* In3AlN2As2 (Cm): r2SCAN+rVV10 electronic DOS in a window of about ±0.4 eV centered on the Fermi energy 0.115 states/eV per atom
* Mg2GeO4 (magnesium orthogermanate) (Pbam), (010)-oriented surface, 13.5 Å film: DFT-PBEsol calculated minimum direct band gap 3.196 eV; vs experimental value: Mg2GeO4 (spinel, Fd-3m): optical gap = 5.1 eV (film, spectroscopic ellipsometry)
* Cu2Pt3 (P4/m), neutral Pt vacancy (next to 6 Cu and 6 Pt), 30-atom cell, Pt-rich: AM05 (remark: doubtful: it includes the strain energy of another functional's geometry) formation energy 1.66 eV
* Al2CuPtRu2 (Cmmm), neutral Ru antisite on the Cu site, 24-atom cell, from the pure elements: rev-vdW-DF2 (remark: doubtful: it includes the strain energy of another functional's geometry) formation energy 0.58 eV
* CrP2 (chromium diphosphide), thin film exposing the (100) face, about 7 Å thick, with W for the outermost Cr: DFT (LDA) electronic DOS in a window of about ±0.2 eV centered on the Fermi energy 0.544 states/eV per atom
* SrBaSi (Pnma), (100)-oriented surface, 8.4 Å film: DFT-r2SCAN E_vac − E_VBM 1.91 eV
* alpha-vanadium pentoxide (Pmmn), (100)-oriented surface, 8.8 Å film: DFT-PBEsol calculated minimum direct band gap 1.506 eV; vs experimental value: bulk V2O5 (Pmmn): smallest direct gap = 2.3 eV (powder, diffuse reflectance)
* Cs2UBr6 (cesium hexabromouranate(IV)) (Fm-3m): DFT-PBEsol unit-cell parameter a 11.00 Å, density 4.903 g/cm3, mean nearest-neighbour distance 3.003 Å, mean shortest distance from Br to any other atom 2.750 Å; vs experimental value: a = 11.07 Å (X-ray powder diffraction)
* Pt2Ni (I4/mmm), (100) surface, 5.4 Å film: N12 (remark: doubtful: it includes the strain energy of another functional's geometry) E_surf 2.08 J m⁻²
* Au2Nb (Cmcm), Au-site Pt, 1 in 24: PET-OMAD-S (machine-learned potential) substitutional energy -0.87 eV
* Cs2SnHg2Te4 (C2/m), (100) surface, 8.1 Å film: SevenNet-0 (machine-learned potential) E_surf 0.12 J m⁻²
* Zn2Rh3MgO8 (R-3m): SCAN+rVV10 electronic DOS in a window of about ±0.4 eV centered on the Fermi energy 0.415 states/eV per atom
* Bi2Ni3Te2, thin film exposing the (001) face, about 12 Å thick (on the ordered crystal's own axes), with Sb for the outermost Bi: DFT-PBEsol electronic DOS in a window of about ±0.2 eV centered on the Fermi energy 0.622 states/eV per atom
* RuCo (P3m1), Ir substituting for Co (site 3 of 5), 20% Ir: DFT-r2SCAN unit-cell parameter a 2.660 Å, lattice parameter c 20.67 Å, ⟨d⟩ from the doped site to its 12 NNs 2.645 Å, relative change in volume per atom 2.691 %
* MnK2GeF6 (R-3), (10-10)-oriented surface, 3.5 Å film: DFT-HSE06 magnetization M 0.50 μ_B/atom
* PtCo2 (C2/m): PBEsol+DMFT highest long-lived on-site d-electron moment in the paramagnetic (PM) phase 1.015 μ_B, largest equal-time local magnetic moment of any d shell 1.709 μ_B, mass enhancement factor 2.445
* Al6Zn6Y2Gd (Fmmm): DFT-r2SCAN enthalpy of formation -0.47 eV/atom
* SnGeS2Se2 (P21/m): DFT (LDA) (remark: doubtful: it includes the strain energy of another functional's geometry) enthalpy of formation -0.29 eV/atom
* ordered AgIn0.5Ga0.5SeTe (C2), Se-site Br, 1 in 8: r2SCAN+rVV10 (remark: doubtful: it includes the strain energy of another functional's geometry) substitutional energy 0.66 eV
* Al3Co2 (R-3m), (10-11)-oriented surface, 4.7 Å film: DFT-PBEsol magnetization M 0.36 μ_B/atom
* Ni2PTe2 (P6_3/mmc): OFR2 electronic DOS in a window of about ±0.2 eV centered on the Fermi energy 0.550 states/eV per atom
* AuMgSe2O6 (P-1): HISS electronic DOS in a window of about ±0.4 eV centered on the Fermi energy 0.177 states/eV per atom
* NiCa2 (Pnma): DFT-HSE06 electronic DOS in a window of about ±0.4 eV centered on the Fermi energy 0.512 states/eV per atom
* rocksalt lead telluride (Fm-3m), neutral Pb vacancy, 32-atom cell: DFT (LDA) (remark: doubtful: the moment doesn't fit the electron count, so bands are partly filled on this k-mesh) net spin magnetization integrated over the cell 0.518 μ_B, maximum local spin moment 0.083 μ_B